{"formula": "ZrO2", "sg": "P42/nmc", "case": "-0.5% uniaxial strain along [110]", "xc": "rigid-ion Morse (force field)", "remark": "doubtful", "lowest optical-branch frequency at the BZ center (negative for an imaginary mode) [cm-1]": 214.5}
{"formula": "Ge₂CO₂", "sg": "I4̄m2", "case": "(001) in-plane biaxial strain of -0.5%", "xc": "PBE+D3(BJ)", "lowest optical-branch frequency at the BZ center (negative for an imaginary mode) [cm-1]": 160.7, "average ε_∞": 4.957}
{"formula": "dhcp Pd", "xc": "DFT-PBE", "lowest optical-branch frequency at the BZ center (negative for an imaginary mode) [cm-1]": 51.44}
{"formula": "MnHgSi", "sg": "F4̄3m", "case": "lattice parameters set to AuMnSi values", "xc": "SevenNet-l3i5 (machine-learned potential)", "lowest optical-branch frequency at the BZ center (negative for an imaginary mode) [cm-1]": 188.2}
{"formula": "β-Si₃N₄", "case": "initial symmetry P63/m", "xc": "DFT-PBEsol", "lowest optical-branch frequency at the BZ center (negative for an imaginary mode) [cm-1]": 174.0, "average ε_∞": 4.311, "experimental value": "electronic permittivity 4"}
{"formula": "In3AlO6", "sg": "Cm", "xc": "MACE-MPA-0 (machine-learned potential)", "lowest optical-branch frequency at the BZ center (negative for an imaginary mode) [cm-1]": -84.65}
{"formula": "MgNaAs", "sg": "P4/nmm", "xc": "DFT-PBEsol", "lowest optical-branch frequency at the BZ center (negative for an imaginary mode) [cm-1]": 89.50}
{"formula": "B2 ZnLa", "case": "(111) in-plane biaxial strain of -3%", "xc": "DFT-PBE", "lowest optical-branch frequency at the BZ center (negative for an imaginary mode) [cm-1]": 107.0}
{"formula": "α-cristobalite SiO₂", "case": "uniaxially strained by +2% along [001], zero transverse strain", "xc": "DFT-PBEsol", "lowest optical-branch frequency at the BZ center (negative for an imaginary mode) [cm-1]": 11.85}
{"formula": "hcp Ru", "sg": "P6₃/mmc", "case": "P = 2 GPa", "xc": "GFN1-xTB (tight binding)", "lowest optical-branch frequency at the BZ center (negative for an imaginary mode) [cm-1]": 161.3}
{"formula": "AlGa₂PAs₂", "sg": "Pm", "xc": "GFN1-xTB (tight binding)", "lowest optical-branch frequency at the BZ center (negative for an imaginary mode) [cm-1]": 44.94}
{"formula": "AlGa₅N₆", "sg": "R3", "xc": "GFN1-xTB (tight binding)", "lowest optical-branch frequency at the BZ center (negative for an imaginary mode) [cm-1]": 99.26}
{"formula": "GeSiC₂", "sg": "P6̄m2", "xc": "PBE+D3(BJ)", "lowest optical-branch frequency at the BZ center (negative for an imaginary mode) [cm-1]": 48.00, "average ε_∞": 9.170, "directionally averaged long-wavelength refractive index": 3.028}
{"formula": "ZnHgCd₃Se₅", "sg": "Cm", "xc": "DFT-r2SCAN", "lowest optical-branch frequency at the BZ center (negative for an imaginary mode) [cm-1]": 22.41}
{"formula": "hcp Cu", "sg": "P63/mmc", "xc": "vdW-DF", "lowest optical-branch frequency at the BZ center (negative for an imaginary mode) [cm-1]": 79.97}
{"formula": "ZrSiC₂", "sg": "P6₃mc", "xc": "PET-OMat-S (machine-learned potential)", "lowest optical-branch frequency at the BZ center (negative for an imaginary mode) [cm-1]": 52.92}